DFT results

crystal  space group  system  experiment  method  remark  cell volume per atom [Å³ per atom]
Ta5Ge3  I4/mcm, tetragonal  -0.5% uniaxial strain along [110]  -  PET-OMat-S (machine-learned potential)  -  17
Nb2WMoS8  P3m1  +2% biaxial strain in the (0001) plane  -  r2SCAN+D3(BJ)  -  19
AlGa  P4/mmm  at 2 GPa  -  MACE-MPA-0 (machine-learned potential)  -  17
HfMoN2  P-6m2, hexagonal  -  -  rev-vdW-DF2  -  13
KBiHf2O6  Fm-3m, cubic  -  -  DFT-PBE  -  14
orthorhombic PbCl2  -  -0.8% uniaxial strain along [100]  unstrained PbCl2 (Pnma): volume 25.91 Å³/atom (diffraction)  DFT (r2SCAN)  -  27
half-Heusler YNiBi  F-43m, cubic  -3% biaxial strain in the (001) plane  -  DFT-PBE  -  22
SnSSe  P-6m2, hexagonal  -  -  rev-vdW-DF2  -  24
PbSi3C2Ge2  P3m1, trigonal  -  -  GFN1-xTB (tight binding)  -  17
B2 MnZn  Pm-3m  -0.8% biaxial strain in the (001) plane  unstrained MnZn (Pm-3m): volume 14.47 Å³/atom (diffraction)  DFT (r2SCAN)  -  14
ordered AlP0.5As0.5  Cm, monoclinic  -  -  DFT (r2SCAN)  -  22
Sr2HfTiO6  Pmm2  -3% biaxial strain in the (001) plane  -  MACE-MPA-0 (machine-learned potential)  -  13
Se  P3_121, trigonal  -  volume 27.26 Å³/atom (diffraction)  PBEsol+D3(BJ)  -  22
Co2NCl  P3m1  -  -  AM05  -  12
ordered MoSe0.5Te1.5  P3m1, trigonal  -1.6% uniaxial strain along [0001]  -  rev-vdW-DF2  -  24
Na2HCl  R-3m  -  -  PET-OMat-S+D3(BJ) (machine-learned potential)  -  18
WO3  Pm-3m, cubic  -  WO3 (P21/c): volume 13.22 Å³/atom (diffraction)  MACE-MPA-0 (machine-learned potential)  -  14
CuCr2S4  C2/m, monoclinic  -  CuCr2S4 (Fd-3m): volume 16.91 Å³/atom (diffraction)  MACE-MPA-0 (machine-learned potential)  not the ground state  17
TiWO5  Pmn2_1, orthorhombic  -2.4% biaxial strain in the (001) plane  -  DFT (r2SCAN)  -  13
Ti4SSeTe6  P3m1, trigonal  -  -  rev-vdW-DF2  -  25
MgGaAlSe4  I-4, tetragonal  -  -  AM05  -  26
PtGe3Se3Te  P4/mmm, tetragonal  +2% uniaxial strain along [110]  -  DFT-PBEsol  -  21
CrTaTe4  P2/m  -  -  rev-vdW-DF2  -  27
YScO3  P3m1  -  -  DFT-PBE  -  13